Relaxed structures from a DFT study of Gd on Ga's site in Ga2O3 (C2/m); octahedral Ga site, neutral

They can include metastable forms, forms that only their symmetry keeps from distorting, and reference structures, such as a clean host or a free molecule. Many lattices were held, and may come from another functional.

A supercell with the defect (35 Ga, 1 Gd and 54 O atoms), relaxed in r2SCAN:
90
Lattice="0 9.1397 0 7.5287 4.5699 -5.651 -10.8849 0 -5.6579" pbc="T T T"
O -3.677 6.114 -9.92
O -3.656 9.139 -9.915
O -3.677 12.163 -9.921
Ga -2.729 4.569 -9.664
Ga -2.648 7.62 -9.639
Ga -2.649 10.658 -9.64
O -5.926 4.57 -9.094
O -5.94 7.612 -9.098
O 0.258 9.14 -9.105
O -5.939 10.668 -9.098
O 0.112 6.353 -8.96
O 0.116 11.926 -8.959
O -2.149 4.569 -7.902
O -2.226 7.631 -7.856
O -2.225 10.647 -7.857
Ga -5.443 4.57 -7.322
Ga -5.444 7.592 -7.333
Ga 0.709 9.139 -7.333
Ga -5.444 10.689 -7.333
O 1.684 4.57 -7.189
Ga 0.713 6.154 -7.246
Ga 0.714 12.124 -7.245
O -4.432 3.06 -7.037
O -4.432 6.08 -7.037
O 1.734 7.647 -6.976
O -4.497 9.14 -6.991
O 1.735 10.631 -6.976
Ga -8.707 1.534 -6.722
Ga -2.519 3.05 -6.725
Ga -8.713 4.568 -6.702
Ga 3.608 4.568 -6.699
Ga -2.52 6.088 -6.724
Ga -8.706 7.602 -6.722
Ga 3.628 7.633 -6.675
Ga -2.557 9.139 -6.695
Ga 3.629 10.643 -6.675
O -6.807 1.655 -6.068
O -6.806 7.483 -6.068
O -0.635 3.054 -5.989
O -6.781 4.569 -6.016
O 5.497 4.569 -5.99
O -0.634 6.083 -5.988
O 5.494 7.622 -5.983
O -0.629 9.139 -6.027
O 5.494 10.656 -5.984
O -8.988 9.139 -5.377
O -8.868 3.065 -5.314
O -2.702 4.569 -5.317
O -8.868 6.073 -5.314
O 3.418 6.075 -5.295
O -2.651 7.59 -5.326
O 3.451 9.139 -5.278
O -2.652 10.687 -5.325
O 3.417 12.204 -5.296
Ga -6.939 3.095 -4.631
Ga -0.831 4.569 -4.597
Ga -6.939 6.045 -4.63
Ga 5.308 6.093 -4.599
Ga -0.791 7.62 -4.617
Ga 5.333 9.14 -4.581
Ga -0.792 10.658 -4.617
Ga 5.307 12.186 -4.6
Gd -6.896 9.14 -4.432
O -5.002 3.02 -4.258
O 1.09 4.568 -4.337
O -5.001 6.115 -4.258
O 1.103 7.619 -4.267
O 1.103 10.657 -4.267
O -4.747 9.137 -4.222
Ga 2.083 3.053 -3.987
Ga -4.033 4.568 -3.988
Ga 2.083 6.084 -3.987
Ga 2.11 9.138 -3.979
Ga -3.884 1.572 -3.944
Ga -3.884 7.564 -3.944
O -1.194 3.041 -3.451
O -1.195 6.098 -3.451
O -1.191 9.139 -3.457
O -3.504 1.544 -2.156
O 2.524 3.064 -2.217
O -3.536 4.568 -2.21
O 2.524 6.072 -2.217
O -3.504 7.592 -2.156
O 2.576 9.138 -2.204
Ga -0.73 3.047 -1.671
Ga -0.73 6.092 -1.671
Ga -0.715 9.139 -1.673
O 0.27 1.53 -1.407
O 0.264 4.569 -1.396
O 0.27 7.608 -1.408

A supercell with the defect (63 Ga, 1 Gd and 96 O atoms), relaxed in r2SCAN:
160
Lattice="0 -12.1863 0 10.8849 0 5.6579 -2.7817 -6.0931 11.3065" pbc="T T T"
O -0.318 -10.637 1.386
O -0.292 -7.613 1.387
O -0.292 -4.573 1.387
O -0.318 -1.55 1.386
Ga 0.621 -12.186 1.651
Ga 0.713 -9.133 1.674
Ga 0.71 -6.093 1.669
Ga 0.713 -3.053 1.673
O 3.592 -7.569 2.21
O 3.592 -4.618 2.21
O 3.472 -10.383 2.357
O 3.473 -1.805 2.357
O 1.199 -12.186 3.416
O 1.175 -6.093 3.449
O 1.137 -9.131 3.459
O 1.137 -3.054 3.459
Ga 4.052 -7.603 3.985
Ga 4.051 -4.584 3.984
O 5.013 -12.187 4.123
Ga 4.051 -10.591 4.078
Ga 4.051 -1.597 4.078
O 5.076 -9.097 4.34
O 5.059 -6.093 4.289
O 5.076 -3.09 4.34
Ga 0.819 -13.707 4.598
Ga 6.955 -12.186 4.606
Ga 0.819 -10.665 4.598
Ga 6.975 -9.116 4.633
Ga 0.816 -7.613 4.61
Ga 6.966 -6.093 4.617
Ga 0.816 -4.572 4.61
Ga 6.976 -3.071 4.633
O 2.697 -13.71 5.337
O 8.85 -12.186 5.309
O 2.697 -10.662 5.337
O 8.85 -9.13 5.315
O 2.712 -7.62 5.293
O 8.848 -6.093 5.309
O 2.712 -4.566 5.293
O 8.85 -3.057 5.315
O 0.646 -12.186 6.003
O 6.771 -10.677 6.012
O 0.648 -9.14 6.016
O 6.797 -7.609 6.024
O 0.657 -6.093 6.01
O 6.797 -4.577 6.024
O 0.648 -3.046 6.016
O 6.771 -1.509 6.012
Ga 2.522 -12.187 6.729
Ga 8.665 -10.659 6.704
Ga 2.528 -9.138 6.717
Ga 8.688 -7.613 6.715
Ga 2.547 -6.093 6.694
Ga 8.688 -4.574 6.715
Ga 2.528 -3.049 6.717
Ga 8.665 -1.528 6.704
O -1.691 -13.706 7.019
O 4.452 -12.187 6.989
O -1.69 -10.666 7.019
O 4.445 -9.144 7.047
O -1.673 -7.61 7.031
O 4.452 -6.093 7.032
O -1.673 -4.576 7.031
O 4.445 -3.043 7.047
Ga -0.694 -15.226 7.314
Ga 5.444 -13.707 7.331
Ga -0.695 -12.187 7.316
Ga 5.444 -10.666 7.33
Ga -0.694 -9.146 7.314
Ga 5.447 -7.618 7.317
Ga -0.668 -6.093 7.329
Ga 5.447 -4.568 7.317
O 2.175 -13.71 7.881
O 8.324 -12.186 7.863
O 2.175 -10.663 7.881
O 8.306 -9.138 7.867
O 2.185 -7.613 7.859
O 8.325 -6.093 7.87
O 2.185 -4.574 7.859
O 8.307 -3.048 7.867
O -0.247 -15.216 9.09
O 5.93 -13.701 9.098
O -0.229 -12.186 9.094
O 5.93 -10.672 9.097
O -0.247 -9.156 9.089
O 5.917 -7.611 9.092
O -0.199 -6.093 9.105
O 5.917 -4.576 9.091
Ga 2.666 -13.71 9.65
Ga 8.785 -12.186 9.641
Ga 2.666 -10.662 9.65
Ga 8.813 -9.145 9.634
Ga 2.656 -7.635 9.635
Ga 8.8 -6.093 9.641
Ga 2.656 -4.551 9.635
Ga 8.813 -3.041 9.634
O 3.671 -15.226 9.929
O 9.798 -13.698 9.926
O 3.664 -12.186 9.916
O 9.798 -10.674 9.926
O 3.671 -9.146 9.929
O 9.79 -7.615 9.939
O 9.79 -4.571 9.939
O 3.627 -6.093 9.952
Ga -0.597 -16.742 10.248
Ga 5.586 -15.23 10.248
Ga 5.586 -9.143 10.248
Ga -0.596 -7.631 10.247
Ga -0.596 -13.704 10.255
Ga 5.568 -12.186 10.269
Ga -0.596 -10.668 10.255
Ga 5.56 -6.093 10.255
O 1.301 -16.627 10.907
O 7.479 -15.219 10.942
O 7.479 -9.154 10.942
O 1.301 -7.746 10.906
O 7.466 -6.093 10.945
O 1.323 -13.686 10.95
O 7.457 -12.186 10.95
O 1.323 -10.687 10.95
O 5.45 -7.646 11.632
O -0.886 -6.093 11.594
O 5.45 -4.541 11.632
O -0.757 -15.205 11.654
O 5.403 -13.708 11.659
O -0.749 -12.186 11.652
O 5.403 -10.665 11.659
O -0.756 -9.167 11.654
Ga 1.161 -15.158 12.345
Ga 7.288 -13.709 12.348
Ga 1.164 -12.187 12.338
Ga 7.288 -10.664 12.348
Ga 1.162 -9.215 12.345
Ga 7.319 -7.616 12.336
Ga 7.319 -4.571 12.336
Gd 1.193 -6.094 12.559
O 3.095 -15.247 12.709
O 3.084 -12.186 12.675
O 3.095 -9.126 12.71
O 3.349 -6.093 12.726
Ga 4.209 -16.704 13.01
Ga 4.076 -13.705 12.982
Ga 4.077 -10.667 12.982
Ga 4.209 -7.668 13.011
O 6.916 -15.238 13.503
O 6.923 -12.186 13.507
O 6.917 -9.135 13.503
O 6.916 -6.093 13.502
O 4.576 -16.731 14.802
O 4.554 -13.702 14.758
O 4.555 -10.671 14.758
O 4.576 -7.641 14.803
Ga 7.383 -15.228 15.285
Ga 7.382 -12.186 15.287
Ga 7.383 -9.144 15.285
Ga 7.391 -6.093 15.285
O 8.378 -16.747 15.556
O 8.378 -13.706 15.574
O 8.378 -10.666 15.575
O 8.379 -7.625 15.556

A supercell with the defect (35 Ga, 1 Gd and 54 O atoms), relaxed in HSE06:
90
Lattice="0 9.1259 0 7.529 4.563 -5.6313 -10.8985 0 -5.6559" pbc="T T T"
O -3.686 6.105 -9.908
O -3.667 9.125 -9.901
O -3.686 12.147 -9.908
Ga -2.747 4.563 -9.649
Ga -2.669 7.609 -9.626
Ga -2.669 10.643 -9.626
O -5.916 4.563 -9.074
O -5.93 7.602 -9.081
O 0.273 9.126 -9.078
O -5.929 10.651 -9.08
O 0.135 6.33 -8.942
O 0.139 11.924 -8.942
O -2.178 4.563 -7.891
O -2.249 7.619 -7.847
O -2.249 10.633 -7.848
Ga -5.445 4.564 -7.305
Ga -5.445 7.58 -7.32
Ga 0.715 9.127 -7.309
Ga -5.445 10.673 -7.319
Ga 0.716 6.142 -7.228
Ga 0.717 12.111 -7.228
O 1.679 4.564 -7.141
O -4.442 3.055 -7.022
O -4.442 6.072 -7.023
O 1.729 7.634 -6.956
O -4.507 9.127 -6.975
O 1.729 10.619 -6.955
Ga -8.722 1.535 -6.722
Ga -2.527 3.046 -6.715
Ga -8.725 4.563 -6.697
Ga 3.607 4.563 -6.683
Ga -2.527 6.08 -6.715
Ga -8.722 7.59 -6.722
Ga 3.624 7.622 -6.662
Ga -2.561 9.126 -6.687
Ga 3.625 10.629 -6.662
O -6.818 1.655 -6.073
O -6.817 7.471 -6.073
O -0.641 3.048 -5.987
O -6.791 4.563 -6.014
O 5.495 4.563 -5.981
O -0.64 6.077 -5.986
O 5.491 7.611 -5.977
O -0.634 9.126 -6.023
O 5.491 10.641 -5.976
O -9 9.126 -5.369
O -8.877 3.061 -5.301
O -2.703 4.563 -5.3
O -8.877 6.065 -5.301
O 3.421 6.067 -5.269
O -2.656 7.582 -5.305
O 3.45 9.126 -5.255
O -2.657 10.668 -5.305
O 3.421 12.185 -5.269
Ga -6.946 3.09 -4.621
Ga -0.832 4.563 -4.587
Ga -6.945 6.036 -4.621
Ga 5.309 6.085 -4.581
Ga -0.795 7.608 -4.604
Ga 5.333 9.126 -4.566
Ga -0.795 10.644 -4.604
Ga 5.309 12.168 -4.581
Gd -6.912 9.127 -4.458
O -5.003 3.019 -4.26
O 1.089 4.562 -4.323
O -5.003 6.105 -4.26
O 1.103 7.607 -4.261
O 1.103 10.643 -4.261
O -4.771 9.124 -4.212
Ga 2.076 3.05 -3.981
Ga -4.043 4.562 -3.987
Ga 2.076 6.075 -3.981
Ga 2.099 9.125 -3.975
Ga -3.905 1.565 -3.945
Ga -3.905 7.558 -3.945
O -1.177 3.039 -3.44
O -1.178 6.088 -3.44
O -1.172 9.126 -3.446
O -3.529 1.542 -2.162
O 2.506 3.062 -2.213
O -3.559 4.562 -2.213
O 2.506 6.064 -2.213
O -3.529 7.582 -2.162
O 2.555 9.125 -2.203
Ga -0.722 3.044 -1.665
Ga -0.722 6.082 -1.665
Ga -0.708 9.126 -1.666
O 0.267 1.529 -1.399
O 0.262 4.564 -1.384
O 0.267 7.598 -1.399

A supercell with the defect (35 Ga, 1 Gd and 54 O atoms), relaxed in PBEsol:
90
Lattice="0 9.148 0 7.5225 4.574 -5.6366 -10.8866 0 -5.6577" pbc="T T T"
O -3.682 6.12 -9.907
O -3.66 9.147 -9.905
O -3.682 12.175 -9.908
Ga -2.738 4.574 -9.653
Ga -2.656 7.627 -9.628
Ga -2.657 10.668 -9.628
O -5.936 4.575 -9.084
O -5.952 7.62 -9.087
O 0.246 9.149 -9.091
O -5.951 10.679 -9.087
O 0.095 6.36 -8.944
O 0.1 11.939 -8.944
O -2.145 4.573 -7.895
O -2.224 7.638 -7.848
O -2.223 10.657 -7.849
Ga -5.441 4.575 -7.316
Ga -5.445 7.601 -7.325
Ga 0.709 9.149 -7.322
Ga -5.445 10.698 -7.325
O 1.678 4.576 -7.193
Ga 0.71 6.162 -7.236
Ga 0.712 12.136 -7.235
O -4.436 3.063 -7.029
O -4.436 6.088 -7.03
O 1.73 7.654 -6.965
O -4.498 9.149 -6.991
O 1.731 10.643 -6.965
Ga -8.706 1.536 -6.721
Ga -2.522 3.053 -6.721
Ga -8.711 4.574 -6.703
Ga 3.603 4.573 -6.691
Ga -2.522 6.094 -6.721
Ga -8.706 7.611 -6.72
Ga 3.625 7.64 -6.668
Ga -2.56 9.148 -6.692
Ga 3.625 10.654 -6.667
O -6.807 1.648 -6.059
O -6.806 7.5 -6.058
O -0.637 3.057 -5.979
O -6.781 4.574 -6.012
O 5.493 4.574 -5.977
O -0.637 6.089 -5.978
O 5.491 7.629 -5.97
O -0.631 9.147 -6.018
O 5.491 10.666 -5.97
O -8.986 9.149 -5.375
O -8.867 3.068 -5.314
O -2.705 4.574 -5.313
O -8.867 6.081 -5.314
O 3.413 6.081 -5.287
O -2.654 7.599 -5.321
O 3.447 9.148 -5.268
O -2.655 10.696 -5.32
O 3.413 12.216 -5.287
Ga -6.938 3.096 -4.624
Ga -0.835 4.574 -4.587
Ga -6.937 6.053 -4.624
Ga 5.303 6.1 -4.585
Ga -0.794 7.628 -4.607
Ga 5.328 9.149 -4.565
Ga -0.794 10.669 -4.606
Ga 5.303 12.198 -4.585
Gd -6.905 9.149 -4.421
O -5.001 3.023 -4.252
O 1.09 4.573 -4.334
O -5.001 6.12 -4.253
O 1.101 7.627 -4.258
O 1.102 10.667 -4.258
O -4.757 9.145 -4.229
Ga 2.078 3.057 -3.979
Ga -4.036 4.572 -3.984
Ga 2.078 6.09 -3.979
Ga 2.105 9.147 -3.971
Ga -3.892 1.568 -3.943
Ga -3.891 7.574 -3.943
O -1.199 9.149 -3.452
O -1.203 3.045 -3.445
O -1.204 6.105 -3.445
O -3.497 1.544 -2.159
O 2.533 3.067 -2.212
O -3.527 4.572 -2.211
O 2.533 6.08 -2.212
O -3.497 7.601 -2.159
O 2.583 9.147 -2.199
Ga -0.725 3.051 -1.669
Ga -0.725 6.099 -1.67
Ga -0.711 9.149 -1.671
O 0.271 1.533 -1.406
O 0.266 4.575 -1.397
O 0.271 7.617 -1.406
